YTlOSe (space group Pmm2); PBEsol; calculated band gap: 0.40 eV
CdIn4As4Te (space group R3m); PBE; volume: 30.8 Å³ per atom
zirconium dodecaboride (space group Fm-3m); RPBE; volume: 7.8 Å³ per atom; vs measured: volume = 7.82 Å³/atom (293 K, diffraction)
RbNaPb2Cl6 (space group P4/mmm); LDA; density: 3.684 g/cm³; mean distance to the nearest neighbour: 2.970 Å; lattice constant a: 5.488 Å; lattice constant c: 11.01 Å; mean distance from the Na site to its 12 nearest neighbours: 3.865 Å
In2PAs (space group R3m), -1.2% biaxial strain in the (0001) plane; PBE; energy relative to the unstrained cell: 2.973 meV/atom; mean in-plane stress, positive in tension: -1.444 GPa
sodium octafluoroprotactinate(V) (space group I4/mmm), +2.4% axial strain along [001] at fixed cross-section; PBEsol (remark: doubtful); hole mass (harmonic mean over directions): 3.106 m_e
cubic spinel zinc indate; LDA; volume: 12.5 Å³ per atom
Nb2CN (space group Imma); PBEsol; density of states within about 0.4 eV of the Fermi level: 0.372 states/eV per atom
Co2SSb2O (space group Pm), (010) in-plane biaxial strain of +1.5%; PBE; lattice constant a: 4.771 Å; lattice constant b: 3.522 Å; lattice constant c: 5.807 Å; density: 6.969 g/cm³; mean distance to the nearest neighbour: 2.231 Å; shortest distance from S to its first shell of neighbours: 2.235 Å
ordered Mg0.2Zn0.8O (space group R3m), (0001) in-plane biaxial strain of -1.5%; PBEsol; electron effective mass: 0.19 electron masses
chromium(II) orthosilicate (space group Fddd); PBE; magnetic moment: 0.00 μB per atom
Ba2ZrTiTe6 (space group P-3m1); PBEsol; density: 6.202 g/cm³; mean distance to the nearest neighbour: 2.975 Å; lattice constant a: 7.568 Å; lattice constant c: 6.366 Å; mean distance from the Te site to its 2 nearest neighbours: 2.816 Å
Fe5Pt2 (space group C2/m), using the Fe5Ni2 cell parameters; PBEsol (remark: doubtful); magnetic moment: 0.24 μB per atom
Ca2Ge (space group Pnma), -1.5% biaxial strain in the (001) plane, other dimensions held; r2SCAN; energy relative to the unstrained cell: 3.998 meV/atom; mean in-plane stress, positive in tension: -1.406 GPa
W3AlC2 (space group P63/mmc), +3.38% shear strain between [11-20] and [0001]; LDA; density of states within about 0.4 eV of the Fermi level: 0.647 states/eV per atom
BaPbOS (space group R3m); PBE (remark: without LO-TO splitting); highest zone-center phonon: 285 cm⁻¹
B2 rhodium aluminide; PET-OMat-S (machine-learned potential); shear modulus (Hill average): 92.50 GPa; Young's modulus (Hill average): 238.7 GPa; elastic constant C11: 288.4 GPa; elastic constant C12: 140.1 GPa; elastic constant C44: 107.3 GPa; Poisson's ratio (Hill average): 0.290
ordered Mg0.5Hg0.5Te5 (space group C2/m), P = 4 GPa; r2SCAN; density of states within about 0.4 eV of the Fermi level: 0.350 states/eV per atom
ordered Sn0.5Si0.5O2 (space group P-3m1); PBE; volume: 22.4 Å³ per atom
MnSbS3 (space group R-3), (0001) biaxial strain, ε_∥ = -2.4%, ε_⊥ = 0; rVV10; electron effective mass: 0.81 electron masses
Al (space group Fm-3m); SevenNet-l3i5 (machine-learned potential); shear modulus (Hill average): 17.53 GPa; Young's modulus (Hill average): 48.83 GPa; elastic constant C11: 103.6 GPa; elastic constant C12: 62.04 GPa; elastic constant C44: 15.64 GPa; vs measured: shear modulus = 25 GPa (approximate), Young's modulus = 70 GPa (fcc), C11 = 107.3 GPa (fcc, single crystal), C12 = 61 GPa (fcc, single crystal, 298 K), C44 = 28.5 GPa (single crystal, 293 K, ultrasonic)
Ta2Nb4C3 (space group P-3m1), uniaxial strain ε = +1.5% along [1-100]; PBE (remark: doubtful); density of states within about 0.2 eV of the Fermi level: 0.348 states/eV per atom
TaNb2BiO10 (space group Amm2); PET-OMat-S+D3(BJ) (machine-learned potential); lowest optical phonon at the zone centre (negative if imaginary): -38.86 cm⁻¹
TiSiC2 (space group P63mc); PBE (remark: doubtful); mean electronic relative permittivity: 14.65; long-wavelength refractive index (mean over directions): 3.828